Calculated properties

[AM05] Mg2NbAg3 (P4/mmm): volume = 17.3 Å³ per atom
[mBEEF] L12 Cu₃Pt: volume = 12.3 Å³ per atom
[LDA] SiSe₂ (P6₃mc): volume = 20.8 Å³ per atom [experimental value: SiSe2 (Ibam): volume = 28.28 Å³/atom (diffraction)]
[GFN1-xTB (tight binding)] GeBi₄Te₇ (P3̄m1), -0.8% [112̄0] uniaxial strain: volume = 28.8 Å³ per atom
[GGA-PBEsol] Cu₂PS₄ (I4̄2m), -1.2% (001) biaxial strain: volume = 18.4 Å³ per atom
[PET-OMAD-S (machine-learned potential)] YCuGe (P6₃mc): volume = 18.3 Å³ per atom
[r²SCAN] PbSi2CGe2 (P3m1), +3% biaxial strain in the (11-20) plane: volume = 21.4 Å³ per atom
[r²SCAN] WYO₄ (Cmmm): volume = 13.0 Å³ per atom